Computed values

Au5In (P4/mmm) / r²SCAN / length of lattice vector a: 3.595 Å / lattice parameter c: 8.558 Å / ρ: 16.51 g cm⁻³ / mean nearest-neighbour distance: 2.840 Å
Sr2Au2PSb (Amm2) / r2SCAN+D4 / mean atomic volume: 26 A^3/atom
HfNi2TiW2 (Imm2) / WC / density of states within about 0.4 eV of the Fermi energy: 1.199 states/eV per atom
gamma-N4Si3 (Fd-3m) / PET-MAD-S 1.6 (machine-learned potential) / formation enthalpy: -1.1 eV atom⁻¹ [expt.: formation enthalpy = -776 kJ/mol (powder, oxide melt drop solution calorimetry)]
KC2S2 (I4/mmm) / r²SCAN / calculated smallest valence-to-conduction band gap at the same k-point: 2.033 eV
spinel Ge3N4, uniaxially strained by +3% along [111] / r2SCAN+D3(BJ)-ATM / mean atomic volume: 10 A^3/atom
AlPd2Pt (I4/mcm) / MACE-MPA-0 (machine-learned potential) / mean atomic volume: 15 A^3/atom
Al2In2Sb5Tl (Imm2) / HSE / calculated band gap: 0.5 eV